DFT-PBEsol gives Ti₃Nb₂Al₃ (space group P6₃/mcm) (+1.5% biaxial strain in the (10-10) plane, other dimensions held) a mean distance to the nearest neighbour of 2.672 Å, a shortest distance from Ti to its first shell of neighbours of 2.682 Å and a longest distance from Ti to its first shell of neighbours of 3.349 Å.
DFT-PBEsol predicts that CdMg₃S₃Te (space group P3m1) has a hole mass (harmonic mean over directions) of 0.450 m_e, a shear modulus (Hill average) of 15.29 GPa, a Young's modulus (Hill average) of 41.70 GPa, an elastic constant C11 of 75.04 GPa and an elastic constant C12 of 42.72 GPa.
DFT (LDA) predicts that Hg₂AsBr (space group R3m) has a density of states within about 0.2 eV of the Fermi level of 0.150 states/eV per atom and a mean Fermi velocity of 3.250 10⁵ m/s.
DFT-PBEsol gives LaFeGe (space group P6̄2m) a formation energy of -0.33 eV per atom.
PBE+U gives RuIr2TaO8 (space group Cmm2) a density of states within about 0.4 eV of the Fermi level of 0.419 states/eV per atom, a spin polarisation near the Fermi level of -4.75 % and a largest spin moment on one atom of 0.616 μB.
In the lab, LaMn2Si2 (I4/mmm) shows a net moment of 0.688 μB/atom (give or take 0.08, the ferromagnetic component of a canted order, at 3 K, by neutron diffraction, on a powder). WC predicts that LaMn₂Si₂ (space group I4/mmm) has a magnetic moment of 0.74 μB per atom.
DFT-PBE gives ZrTaC2 (space group P4/mmm) a lattice constant a of 3.245 Å, a lattice constant c of 4.563 Å, a density of 10.24 g/cm³, a mean distance to the nearest neighbour of 2.281 Å, a shortest distance from Ta to its first shell of neighbours of 2.281 Å and a longest distance from Ta to its first shell of neighbours of 2.294 Å.
DFT-PBE predicts that Ge₂Y₂Te₅ (space group P3̄m1) (remark: doubtful: it includes the strain energy of another functional's geometry) has a formation energy of -0.77 eV per atom.
As measured, WS2 (P63/mmc) at ambient pressure has a band gap of 1.32 eV (indirect, bulk). DFT (LDA) gives 2H-WS₂ (at 0.5 GPa) a calculated band gap of 0.89 eV.
AM05 predicts that LiAg6Cd (space group P4/mmm) has a formation energy of -0.09 eV per atom.
DFT-PBE gives HfCrTiN3 (space group Imm2) a magnetic moment of 0.33 μB per atom.
DFT-PBE predicts that Mn₂NiCd (space group P4/mmm) has a density of states within about 0.2 eV of the Fermi level of 0.736 states/eV per atom, a mean Fermi velocity of 3.720 10⁵ m/s, a spin polarisation near the Fermi level of -46.55 % and a largest spin moment on one atom of 3.589 μB.
DFT-r2SCAN predicts that Cd₂GeSiO₆ (space group R3) (+2.4% uniaxial strain along [0001]) has a volume of 11.0 Å³ per atom.
DFT (LDA) predicts that tetradymite-type Sb2SeTe2 (space group R-3m) (+1.5% uniaxial strain along [11-20]) has a lowest optical phonon at the zone centre (negative if imaginary) of 50.35 cm⁻¹.
r2SCAN+D3(BJ) predicts that Zr2TiSSe5 (space group Cm) has a calculated band gap of 0.34 eV.
DFT-PBE predicts that tetragonal ZrO₂ has a lowest optical phonon at the zone centre (negative if imaginary) of 75.47 cm⁻¹.
DFT-r2SCAN gives ZrTi₃NbN₅ (space group I4mm) (+1.5% biaxial strain in the (001) plane) a calculated band gap of 0.00 eV.
DFT-r2SCAN predicts that ordered Sn₀.₁Si₀.₄Ge₀.₅ (space group I4̄m2) has a formation energy of 0.05 eV per atom.
MACE-MPA-0 (machine-learned potential) gives MgCd₂Zn₂Se₅ (space group C2/m) (remark: without LO-TO splitting) a highest zone-center phonon of 217 cm⁻¹.
GLLB-SC predicts that Ga₂B₃N₃As₂ (space group Cm) has an electron effective mass of 0.41 electron masses.
rev-vdW-DF2 predicts that ordered Sn₀.₇₅Ge₀.₂₅O (space group Cm) (+1% uniaxial strain along [001]) has a lattice constant a of 5.353 Å, a lattice constant b of 5.353 Å, a lattice constant c of 9.555 Å, a density of 5.976 g/cm³, a mean distance to the nearest neighbour of 2.187 Å and a shortest distance from O to its first shell of neighbours of 2.115 Å.
DFT-r2SCAN gives In₂AlGaN₃As (space group Cm) a lowest optical phonon at the zone centre (negative if imaginary) of 57.21 cm⁻¹.
PBE+U gives Cs₄NiO₃ (space group P1̄) a magnetic moment of 0.25 μB per atom.
GW (G0W0 from PBE) gives ScGaAl2N4 (space group P-42m) (at 5 GPa) a calculated smallest direct gap of 4.752 eV.